{"formula": "RbKH4N2", "sg": "Pm", "xc": "AM05", "average electron effective mass [m_0]": 0.41}
{"formula": "hexagonal La2O3", "sg": "P-3m1", "xc": "GW (G0W0 from PBEsol)", "computed E_gap [eV]": 5.41, "experimental value": "band gap 5.4 eV"}
{"formula": "copper aluminum oxide (CuAlO2)", "sg": "P6_3/mmc", "case": "constrained to the CuGaO2 lattice", "xc": "PBEsol", "lowest q = 0 optical phonon frequency ν_opt (minus sign if imaginary) [1/cm]": 83.77, "mean clamped-ion dielectric constant": 5.435, "directionally averaged long-wavelength refractive index": 2.331, "birefringence n_∥ − n_⊥ relative to the optic axis": -0.274, "experimental value": "unstrained CuAlO2 (R-3m): electronic permittivity 5.1 (single crystal, in the basal plane, fit to refractive-index dispersion from interference fringes)"}
{"formula": "SnGe7SSe7", "sg": "Pm", "xc": "r2SCAN", "hole eff. mass (directional harmonic avg.) [m_0]": 0.437}
{"formula": "Nb5P6", "sg": "P6_3/mcm", "xc": "PET-OMat-S (machine-learned potential)", "incompressibility [GPa]": 116}
{"formula": "ScAlN2", "sg": "P3m1", "case": "[0001] axis strained uniaxially by +0.75%", "xc": "r2SCAN", "strain averaged over the two transverse directions [%]": -0.239}
{"formula": "ZrTiGe2", "sg": "R-3m", "case": "[0001] axis strained uniaxially by -1.6%", "xc": "revTPSS", "mean density of states in a window of roughly ±0.2 eV centred on E_F [states/eV per atom]": 0.248}
{"formula": "GeWO5", "sg": "Amm2", "xc": "PBEsol", "heat of formation [eV/atom]": -1.79}